Task: estimate the TASK result for C6H8N8S8 (C2/m) (at 3 GPa).
Answer: density of states within about 0.4 eV of the Fermi level 0.118 states/eV per atom

Task: estimate the revTPSS result for Co2Ni3Si10 (Immm) (+1.2% biaxial strain in the (001) plane).
Answer: density of states within about 0.4 eV of the Fermi level 0.179 states/eV per atom

Q: What does r²SCAN give for Sn₄Ge₇C₅ (Pm, monoclinic)?
A: The density of states within about 0.4 eV of the Fermi level is 0.256 states/eV per atom.

Q: What does vdW-DF-C09 give for ZrRhGa (Pnma)?
A: The density of states within about 0.4 eV of the Fermi level is 0.637 states/eV per atom and the energy relative to the P-62m structure is 51.95 meV/atom.

Task: estimate the BLYP result for HfIrSn (Pnma).
Answer: density of states within about 0.4 eV of the Fermi level 0.478 states/eV per atom

Q: What does PBEsol give for USSe (Pnma) (+0.5% uniaxial strain along [100])?
A: The density of states within about 0.4 eV of the Fermi level is 1.927 states/eV per atom, the spin polarisation near the Fermi level is 91.86 %, the largest spin moment on one atom is 1.792 μB, the energy relative to the unstrained cell is 0.200 meV/atom and the uniaxial stress, positive in tension is 0.492 GPa.

Q: What does PBEsol give for CaMnCl₅ (C2/c, monoclinic)?
A: The density of states within about 0.4 eV of the Fermi level is 0.215 states/eV per atom, the spin polarisation near the Fermi level is 99.00 % and the largest spin moment on one atom is 3.569 μB.

Task: estimate the PBEsol result for CrGeAl₂ (I4/mmm, tetragonal) (P = 10 GPa).
Answer: density of states within about 0.4 eV of the Fermi level 0.593 states/eV per atom, largest spin moment on one atom 1.675 μB, magnetocrystalline anisotropy (positive for an easy axis) 0.012 meV/atom, magnetocrystalline anisotropy per volume (positive for an easy axis) 0.144 MJ/m³ and orbital moment of the most magnetic element -0.017 μB

Q: What does r²SCAN give for ordered TiSi₁.₂₅Ge₀.₇₅ (Cm, monoclinic) (in the unit cell of Zr₄Si₅Ge₃)?
A: The density of states within about 0.4 eV of the Fermi level is 0.402 states/eV per atom.

Q: What does r²SCAN+SOC give for Y₄Ir₇Pb₆ (Im3̄m, cubic) ([001] axis strained uniaxially by -0.5%)?
A: The density of states within about 0.4 eV of the Fermi level is 0.396 states/eV per atom.

Q: What does r²SCAN give for Mn₂Fe₄PtNi₅ (Pmm2, orthorhombic) (remark: doubtful: it relaxed to a cell whose proportions differ from the given one's by over 8%)?
A: The density of states within about 0.4 eV of the Fermi level is 0.583 states/eV per atom, the spin polarisation near the Fermi level is -48.95 % and the largest spin moment on one atom is 3.858 μB.

Task: estimate the PBEsol result for CoPdCu₄Zn₆ (I4/mmm, tetragonal).
Answer: density of states within about 0.4 eV of the Fermi level 0.370 states/eV per atom

Task: estimate the HSE12s result for YNi₄Si₆ (I4̄2m, tetragonal) (in the unit cell of YRu₄Si₆).
Answer: density of states within about 0.4 eV of the Fermi level 0.347 states/eV per atom

Q: What does r²SCAN+rVV10 give for Ti₂TaMoSe₈ (Cm, monoclinic)?
A: The density of states within about 0.4 eV of the Fermi level is 0.446 states/eV per atom, the spin polarisation near the Fermi level is 16.99 % and the largest spin moment on one atom is 0.338 μB.

Q: What does optPBE-vdW give for ordered Ge₁.₂₅Si₁.₇₅C (Pm, monoclinic)?
A: The density of states within about 0.4 eV of the Fermi level is 0.070 states/eV per atom.

Q: What does PBEsol give for YZnSn (P6₃/mmc, hexagonal)?
A: The density of states within about 0.4 eV of the Fermi level is 0.208 states/eV per atom.

Q: What does BEEF-vdW give for Mn₂Pd₈Ga (C2/m, monoclinic) (remark: not the ground state)?
A: The density of states within about 0.4 eV of the Fermi level is 0.607 states/eV per atom, the spin polarisation near the Fermi level is 2.28 % and the largest spin moment on one atom is 3.899 μB.

Q: What does GAM give for Pb2YFe3O8 (P4/mmm) (on the lattice of Ba2YFe3O8)?
A: The density of states within about 0.4 eV of the Fermi level is 0.260 states/eV per atom, the spin polarisation near the Fermi level is -52.70 % and the largest spin moment on one atom is 3.959 μB.

Task: estimate the PBEsol result for In4MgS3 (P2/c).
Answer: density of states within about 0.4 eV of the Fermi level 0.295 states/eV per atom

Q: What does LDA give for RbK₂P (Pm3̄m, cubic)?
A: The density of states within about 0.4 eV of the Fermi level is 0.507 states/eV per atom.

Task: estimate the r²SCAN result for LaSc₃Co₄Ge₂Si₂ (I4mm, tetragonal).
Answer: density of states within about 0.4 eV of the Fermi level 0.668 states/eV per atom

Task: estimate the HSE06 result for ordered Ba₂.₅Sr₁.₅CaZn (I4mm, tetragonal) (I4mm ordered phase, 29% dissimilar pairs).
Answer: density of states within about 0.4 eV of the Fermi level 1.046 states/eV per atom

Task: estimate the rev-vdW-DF2 result for Na₂ScRuO₆ (I4/mmm, tetragonal).
Answer: density of states within about 0.4 eV of the Fermi level 0.388 states/eV per atom

Task: estimate the mTASK result for MnCu₂Ga (P4/mmm, tetragonal).
Answer: density of states within about 0.4 eV of the Fermi level 0.284 states/eV per atom and largest spin moment on one atom 3.880 μB

Task: estimate the BEEF-vdW result for Pd₆AuCu₂Sn₃ (Pmmm, orthorhombic) ((010) in-plane biaxial strain of -2.25%, no out-of-plane cell relaxation).
Answer: density of states within about 0.4 eV of the Fermi level 0.457 states/eV per atom, energy relative to the unstrained cell 15.21 meV/atom and mean in-plane stress, positive in tension -6.757 GPa

Q: What does LDA give for MnGa₄ (Im3̄m, cubic)?
A: The density of states within about 0.4 eV of the Fermi level is 0.515 states/eV per atom and the largest spin moment on one atom is 0.842 μB.
When MnGa4 (Im-3m) is measured, the ordered moment is 0.8 μB (for Mn, at 1.5 K, by neutron powder diffraction, on a polycrystal).

Q: What does r²SCAN give for Ni₂BiSbO₈ (Imm2, orthorhombic)?
A: The density of states within about 0.4 eV of the Fermi level is 0.109 states/eV per atom, the spin polarisation near the Fermi level is 94.72 % and the largest spin moment on one atom is 1.052 μB.

Task: estimate the HSE06 result for orthorhombic URe₂ (+1% biaxial strain parallel to (001)).
Answer: density of states within about 0.4 eV of the Fermi level 0.950 states/eV per atom

Q: What does r²SCAN give for MnGa₂SbO₈ (Cmmm, orthorhombic)?
A: The density of states within about 0.4 eV of the Fermi level is 0.264 states/eV per atom, the spin polarisation near the Fermi level is 73.74 % and the largest spin moment on one atom is 2.432 μB.

Q: What does r²SCAN give for MnN (I4/mmm, tetragonal) (-1% biaxial strain parallel to (001))?
A: The density of states within about 0.4 eV of the Fermi level is 0.302 states/eV per atom, the largest spin moment on one atom is 3.418 μB, the orbital moment of the most magnetic element is -0.006 μB, the energy relative to the unstrained cell is 2.416 meV/atom and the mean in-plane stress, positive in tension is -4.526 GPa.
As measured, unstrained MnN (θ, tetragonally distorted rocksalt, I4/mmm) has an ordered moment of 3.3 μB (for Mn, 298 K, neutron powder diffraction).

Q: What does PBEsol give for Fe₃In₄ (C2/m, monoclinic) (P = 16 GPa)?
A: The density of states within about 0.4 eV of the Fermi level is 0.805 states/eV per atom and the largest spin moment on one atom is 1.745 μB.

Q: What does PBEsol give for PdSn3P4 (Pmm2)?
A: The density of states within about 0.4 eV of the Fermi level is 0.288 states/eV per atom and the energy relative to the I-42m order is 45.26 meV/atom.